Simulation summary

Compound  Space group  Case  experimental value  Functional  Remark  Result
Ag$_{2}$AlBaMg  No. 119  -0.5% [110] uniaxial strain  -  r²SCAN  -  DOS within ~0.2 eV of E$_{F}$ 0.533 states/eV per atom; strain energy 0.044 meV atom⁻¹; uniaxial tensile stress (negative in compression) -0.148 GPa
Co$_{3}$NbRuTa  No. 160  -  -  r²SCAN  -  E$_{form}$ -0.1 eV atom⁻¹
AlAuHg$_{2}$S$_{4}$  No. 121  fixed AgHg$_{2}$AlS$_{4}$ cell  -  PBEsol  -  theoretical E$_{gap}$ 0.0 eV
BaO$_{6}$RuSrTi  No. 216  +4.5% [111] uniaxial strain  -  PBEsol  -  magnetic moment 0.2 μB/atom
S$_{6}$Se$_{2}$VW$_{3}$  No. 156  at p = 2 GPa  -  rVV10  -  magnetic moment 0.1 μB/atom
MnPd2Pt9  P4/mmm  -  -  PBEsol  -  K$_{0}$ 260 GPa
C$_{8}$Si$_{5}$Zr$_{3}$  No. 156  -  -  PBEsol  -  volume 12 Å^3/atom
MgO$_{4}$V$_{2}$  No. 141  at p = 2.5 GPa  -  N12  -  theoretical E$_{gap}$ 0.0 eV
Ba$_{2}$PdS  No. 123  -  -  HSE12s  doubtful: the gap is so narrow that the bands may be crossed or inverted  theoretical E$_{gap}$ 0.0 eV
Ge$_{2}$NpRh$_{2}$  No. 139  -  -  CHGNet 0.3.0 (machine-learned potential)  -  volume 18 Å^3/atom
Mo$_{2}$S$_{4}$V  No. 12  -  -  RPA@PBEsol  doubtful: it includes the strain energy of another functional's geometry  E$_{form}$ -0.9 eV atom⁻¹
BaSn  Cmcm  -  -  PET-OMat-S (machine-learned potential)  -  E$_{form}$ -0.7 eV atom⁻¹
C$_{8}$H$_{9}$NSe  No. 2  at p = 0.5 GPa  -  r2SCAN+D3(BJ)  -  lowest optical-branch frequency at the BZ center (negative for an imaginary mode) 53.09 cm-1
Al$_{3}$In$_{2}$P$_{7}$Tl$_{2}$  No. 160  -  -  SevenNet-0 (machine-learned potential)  -  K$_{0}$ 65 GPa
Au$_{2}$MgS$_{4}$Sn  No. 111  -  -  PBEsol  -  lowest optical-branch frequency at the BZ center (negative for an imaginary mode) -37.07 cm-1
LaNa$_{2}$S$_{4}$Y  No. 10  -  -  TPSSh  -  theoretical lowest direct bandgap 3.146 eV
hcp Ru  P63/mmc  +1.6% biaxial strain in the (0001) plane, other dimensions held  unstrained Ru (P63/mmc): band gap = 0 eV (a metal, no gap)  PBEsol  -  theoretical E$_{gap}$ 0.0 eV
Rb$_{3}$SeTaTe$_{3}$  No. 160  -  -  MVS  -  directionally averaged hole effective mass (harmonic mean) 0.868 mₑ
C12H14Cl4N4O2Pt  P-1  at 3 GPa  -  rVV10  -  electron effective mass 2.60 mₑ
Ag$_{4}$MnPd$_{3}$  No. 71  ferromagnetic configuration  -  LAK  doubtful: it includes the strain energy of another functional's geometry  E$_{form}$ -0.1 eV atom⁻¹
LaMg$_{2}$O$_{6}$Ta  No. 148  +3% [11$\bar{2}$0] uniaxial strain  -  r2SCAN+rVV10  -  strain energy 7.609 meV atom⁻¹; uniaxial tensile stress (negative in compression) 6.714 GPa
Co$_{3}$Fe$_{3}$Pt$_{2}$  No. 69  (010) plane strained biaxially by -2.25%  -  HSE06  -  theoretical E$_{gap}$ 0.0 eV
Al$_{2}$Ta  No. 62  -  -  AM05  doubtful: it includes the strain energy of another functional's geometry  E$_{form}$ -0.3 eV atom⁻¹
Cu$_{3}$Ni$_{2}$Pd$_{4}$Sn$_{3}$  No. 156  -  -  r²SCAN  -  volume 15 Å^3/atom